PBE+D2 run on 3C-SiC [F-43m, #216], under +5.4% shear between [001] and [110] finished: me* = 0.29 m_0 [lab value: unstrained SiC (3C, F-43m): electron mass = 0.32 m_e (conductivity)]
r2SCAN meta-GGA run on SnHfO4 [Cmmm, #65] finished: me* = 0.36 m_0
GGA-PBEsol run on cubic perovskite CsHgF3 [Pm-3m, #221] finished: me* = 0.31 m_0
GGA-PBEsol run on Li2CN2 [I4/mmm, #139], (001)-plane biaxial strain: -3% finished: me* = 0.69 m_0
GGA-PBE run on ScGaAlN3 [P3m1, #156], with the lattice vectors of ScInAlN3 finished: me* = 0.47 m_0
revPBE run on BeCdSSe [P3m1, #156] finished: me* = 0.18 m_0
GGA-PBE run on ScYGaN3 [P3m1], on the lattice of ScInGaN3 finished: me* = 0.34 m_0
GFN1-xTB (tight binding) run on w-BN [P63mc], -0.8% biaxial strain in the (11-20) plane finished: me* = 0.98 m_0
GGA-PBE run on c-BAs, (111)-plane biaxial strain: -1.6% finished: me* = 0.30 m_0
DFT-LDA run on ZnAl2S4 [Fd-3m, #227] finished: me* = 0.40 m_0
r2SCAN meta-GGA run on NaNCO [R3m, #160], (0001)-plane biaxial strain: +0.5% finished: me* = 0.63 m_0
revPBE run on wurtzite CdSe, P = 3 GPa finished: me* = 0.07 m_0 [lab value: CdSe (P63mc) at ambient pressure: electron mass = 0.13 m_e (at Γ)]
GGA-PBEsol run on ordered Sc0.5Ga0.5N [R-3m, #166], P = 16 GPa finished: me* = 0.46 m_0
GGA-PBEsol run on wurtzite AlSb finished: me* = 0.15 m_0 [lab value: AlSb (F-43m): electron mass = 0.39 m_e (300 K)]
GGA-PBEsol run on β-CuCl finished: me* = 0.21 m_0 [lab value: CuCl (phase not stated): electron mass = 0.43 m_e (weighted average over directions)]
PBE+D3 run on rock-salt NaF [Fm-3m, #225], -1% axial strain in the [110] direction finished: me* = 0.56 m_0
GGA-PBEsol run on rock-salt RbBr [Fm-3m, #225] finished: me* = 0.37 m_0
GGA-PBEsol run on zinc-blende CdTe [F-43m, #216] finished: me* = 0.05 m_0 [lab value: electron mass = 0.096 m_e (cubic)]
WC run on antifluorite Rb2Se [Fm-3m, #225], (001)-plane biaxial strain: -2.25% finished: me* = 0.31 m_0
DFT-LDA run on BNO4 [I-4] finished: me* = 1.38 m_0
GGA-PBE run on wurtzite ZnO finished: me* = 0.13 m_0 [lab value: electron mass = 0.27 m_e (wurtzite)]
revPBE+D3(BJ) run on zinc-blende ZnS [F-43m, #216], (001)-plane biaxial strain: +1.6% finished: me* = 0.18 m_0 [lab value: unstrained ZnS (zincblende, F-43m): electron mass = 0.3 m_e (298 K)]
GGA-PBEsol run on ordered In0.5Al0.5P [P-4m2, #115] finished: me* = 0.34 m_0
mBJ run on ZnGeN2 [R-3m, #166] finished: me* = 0.37 m_0
DFT-LDA run on half-Heusler HfNiSi finished: me* = 0.61 m_0
DFT-LDA run on zinc-blende AlP finished: me* = 0.31 m_0
WC run on Cu2O [Pn-3m, #224], (001)-plane biaxial strain: -1.5% finished: me* = 0.95 m_0 [lab value: unstrained Cu2O (cuprite, Pn-3m): electron mass = 1 m_e (single crystal, 1.2 K, magneto-absorption up to 32 T with exciton level fit)]
GLLB-SC run on antiperovskite K3IO finished: me* = 0.41 m_0
rev-vdW-DF2 run on zinc-blende InP [F-43m, #216], -3% axial strain in the [001] direction (remark: doubtful: the gap is so narrow that the bands may be inverted) finished: me* = 0.03 m_0 [lab value: unstrained InP (F-43m): electron mass = 0.077 m_e (at Γ)]
vdW-DF-cx run on β-LuBO3 finished: me* = 0.46 m_0
DFT-LDA run on sphalerite ZnTe, P = 2 GPa finished: me* = 0.09 m_0 [lab value: ZnTe (F-43m) at ambient pressure: electron mass = 0.12 m_e (average weighted mass)]
r2SCAN meta-GGA run on Sr2MoWO8 [I-4, #82] (remark: doubtful) finished: me* = 3.40 m_0